## BaP2O4H4 (Ccce, no. 68), [001] axis strained uniaxially by -0.5%
r2SCAN+D3(BJ) results
volume: 12.9 Å³ per atom
measured: unstrained BaP2O4H4 (Ccce): volume = 13.64 Å³/atom (296 K, diffraction)

## NbMoTe4 (P-3m1)
r2SCAN+rVV10 results
density of states within about 0.4 eV of the Fermi level: 0.439 states/eV per atom

## Mn2Co3Sn (P-3m1, no. 164)
HSE results
remark: doubtful: it includes the strain energy of another functional's geometry
formation energy: -0.10 eV per atom

## PbHg2S2Se (C2), on the lattice of CdHg2S2Se
r2SCAN+rVV10 results
hole mass (harmonic mean over directions): 0.447 m_e

## CaCd (Pnma, no. 62)
PET-MAD-S 1.6 (machine-learned potential) results
remark: doubtful: it relaxed to a cell whose proportions differ from the given one's by over 8%
volume: 29.4 Å³ per atom

## SrAg2Al2 (P4/nmm, no. 129)
PET-MAD-S 1.6 (machine-learned potential) results
shear modulus (Hill average): 24.77 GPa
Young's modulus (Hill average): 65.20 GPa
elastic constant C11: 101.1 GPa
elastic constant C12: 24.33 GPa
elastic constant C13: 51.15 GPa
elastic constant C33: 76.93 GPa

## antiperovskite Ba3SnO (Pm-3m), +3.6% biaxial strain in the (110) plane
rSCAN results
volume: 34.4 Å³ per atom
measured: unstrained Ba3SnO (Pm-3m): volume = 32.34 Å³/atom (diffraction)

## NbPdSi (Pnma, no. 62), [100] axis strained uniaxially by +1%
optB86b-vdW results
density of states within about 0.4 eV of the Fermi level: 0.564 states/eV per atom

## ScO2 (C2/m, no. 12), ε_biax = -2.4% in the (001) plane
r2SCAN+D3(BJ) results
calculated band gap: 3.82 eV

## Cr2Co3 (I4/mmm, no. 139), under 10 GPa
GGA-PBEsol results
lattice constant a: 2.415 Å
lattice constant c: 17.13 Å
density: 9.336 g/cm³
mean distance to the nearest neighbour: 2.413 Å
shortest distance from Cr to its first shell of neighbours: 2.415 Å
longest distance from Cr to its first shell of neighbours: 2.425 Å

## CsK2Cr3Te6 (C2/m, no. 12), ferromagnetic (001) planes stacked antiferromagnetically
optPBE-vdW results
net magnetic moment: 0.00 μB per atom

## HfNbSe2Te2 (C2/m, no. 12)
r2SCAN+rVV10 results
remark: doubtful: it includes the strain energy of another functional's geometry
formation energy: -0.97 eV per atom